Simulation summary

## SnO$_{2}$ [P4$_{2}$/nmc]
PBE results
frequency of the lowest Γ-point optical mode (negative values denote imaginary frequencies): 35.20 cm⁻¹

## GaP [R-3m], +1.2% biaxial strain in the (0001) plane
HSE06@PBE results
computed band gap: 1.55 eV
measured: GaP (F-43m): band gap 2.25 eV (p-type)

## CsCl-type TiRu
LDA+SOC results
cell volume per atom: 13.8 Å³/atom
measured: volume 14.47 Å³/atom (diffraction)

## VMoSe$_{4}$ [P$\bar{6}$m2]
PBE+D3(BJ) results
density of electronic states g(E) within roughly 0.2 eV on either side of the Fermi level: 0.258 states/eV per atom
electron spin polarization in an energy window around E$_{F}$: -30.95 %
maximum local spin moment: 0.840 μB

## ordered Mg$_{0.25}$Zn$_{0.75}$Se$_{0.25}$Te$_{0.75}$ [P3m1], at p = 3 GPa
r2SCAN results
cell volume per atom: 26.7 Å³/atom

## Sr2FeNbO6 [P4/mmm], on the lattice of Sr2AlNbO6
r2SCAN results
magnetic moment: 0.46 μB per atom

## Sr2MgReS6 [Fm-3m], started as I4/mmm
PBEsol results
heat of formation: -1.04 eV per atom

## LiAuRe$_{2}$O$_{8}$ [I$\bar{4}$]
PBEsol results
cell volume per atom: 13.1 Å³/atom

## α-SnO, +1.6% [001] uniaxial strain
LDA results
frequency of the lowest Γ-point optical mode (negative values denote imaginary frequencies): 114.6 cm⁻¹

## SiC [P3m1], +1% [0001] uniaxial strain
PBE results
average electron effective mass: 0.35 m₀
measured: unstrained SiC (phase not stated): electron mass 0.6 m_e

## MgV$_{2}$O$_{6}$ [C2/m]
PBEsol results
computed minimum direct band gap: 2.678 eV

## perovskite SrTaNO$_{2}$, ε$_{biax}$ = +2.4% in the (001) plane
PBEsol results
length of lattice vector a: 5.729 angstrom
unit-cell parameter c: 8.116 angstrom
density ρ: 7.844 g/cm^3
avg. NN distance r$_{NN}$: 2.161 angstrom
min. Ta–1NN distance: 2.029 angstrom
maximum first-shell Ta–neighbour separation r$_{max}$: 2.052 angstrom
measured: unstrained SrTaNO2 (tetragonal perovskite, I4/mcm): a = 5.702, c = 8.054 Å

## ordered Na$_{0.5}$Li$_{0.5}$CuSe [P4mm]
PBEsol results
frequency of the lowest Γ-point optical mode (negative values denote imaginary frequencies): 64.85 cm⁻¹

## V$_{2}$SiO$_{5}$ [Cmc2$_{1}$]
r2SCAN results
magnetic moment: 0.00 μB per atom

## ordered Sc$_{0.5}$Al$_{0.5}$N [P3m1]
GW (G0W0 from PBE) results
computed minimum direct band gap: 4.365 eV

## GeSb$_{2}$Te$_{4}$, 2D slab, isotropic in-plane strain of -0.75%
MS2 results
remark: doubtful
electron affinity χ: 3.98 eV

## HfMoNbN$_{3}$ [Imm2], at p = 16 GPa
MACE-MPA-0 (machine-learned potential) results
cell volume per atom: 10.6 Å³/atom

## TlO$_{4}$F [F$\bar{4}$3m]
PBE results
remark: without LO-TO splitting
ω$_{max}$(Γ): 607 cm⁻¹

## trigonal FeWS3Se [P3m1], 1.5 GPa
rev-vdW-DF2 results
length of lattice vector a: 3.210 angstrom
unit-cell parameter c: 11.49 angstrom
density ρ: 6.717 g/cm^3
avg. NN distance r$_{NN}$: 2.365 angstrom
min. Fe–1NN distance: 2.264 angstrom
maximum first-shell Fe–neighbour separation r$_{max}$: 2.266 angstrom

## GeBiGa$_{3}$Te$_{7}$ [P3m1], ε$_{biax}$ = +1.5% in the (0001) plane
r2SCAN+rVV10 results
E$_{strained}$ − E$_{unstrained}$: 3.374 meV/atom
average in-plane stress (tensile positive): 1.191 GPa

## Zn4S2SeTe [Pmm2], -2% biaxial strain in the (010) plane
Stillinger-Weber (force field) results
E$_{strained}$ − E$_{unstrained}$: 8.630 meV/atom
average in-plane stress (tensile positive): -3.095 GPa

## CdI2-type SnSe$_{2}$, -2.25% [1$\bar{1}$00] uniaxial strain
GW (G0W0 from PBEsol) results
computed minimum direct band gap: 1.504 eV
measured: unstrained SnSe2 (CdI2 type, P-3m1): smallest direct gap 1.97 eV (single crystal, 77 K, allowed direct transitions, optical absorption edge)

## Pd2SnGe [Pmn21], -1% uniaxial strain along [100]
r2SCAN results
density of electronic states g(E) within roughly 0.2 eV on either side of the Fermi level: 0.233 states/eV per atom
E$_{strained}$ − E$_{unstrained}$: 0.388 meV/atom
uniaxial stress (tension positive): -0.563 GPa

## Co$_{5}$Ag$_{6}$Al [P3m1]
PBE results
density of electronic states g(E) within roughly 0.4 eV on either side of the Fermi level: 0.785 states/eV per atom
electron spin polarization in an energy window around E$_{F}$: -61.87 %
maximum local spin moment: 1.834 μB

## Bi5As3 [R3m]
PET-OMAD-S (machine-learned potential) results
cell volume per atom: 29.6 Å³/atom

## ordered HfSn$_{0.5}$Si$_{0.5}$O$_{4}$ [I$\bar{4}$m2]
PBE0@PBE results
computed band gap: 6.13 eV

## Au$_{2}$Ag$_{3}$Pd$_{3}$In$_{2}$ [Pm], Pm ordering, 29% unlike pairs
PBE results
density of electronic states g(E) within roughly 0.2 eV on either side of the Fermi level: 0.330 states/eV per atom

## HfZr2GeO8 [R-3m]
MACE-MPA-0 (machine-learned potential) results
heat of formation: -2.93 eV per atom

## RbZn$_{2}$BO$_{3}$F$_{2}$ [R32]
SCAN results
directional harmonic mean hole mass ⟨1/m$_{h}$*⟩⁻¹: 2.014 m₀

## ordered GeSe$_{0.5}$Te$_{0.5}$ [P4/mmm]
r2SCAN results
remark: without LO-TO splitting
ω$_{max}$(Γ): 90 cm⁻¹

## K$_{2}$AuYCl$_{6}$ [Fm$\bar{3}$m]
r2SCAN results
heat of formation: -1.90 eV per atom

## thortveitite-type Sc$_{2}$Si$_{2}$O$_{7}$, ε$_{biax}$ = +2% in the (001) plane
PET-MAD-S 1.6 (machine-learned potential) results
E$_{strained}$ − E$_{unstrained}$: 6.645 meV/atom
average in-plane stress (tensile positive): 4.557 GPa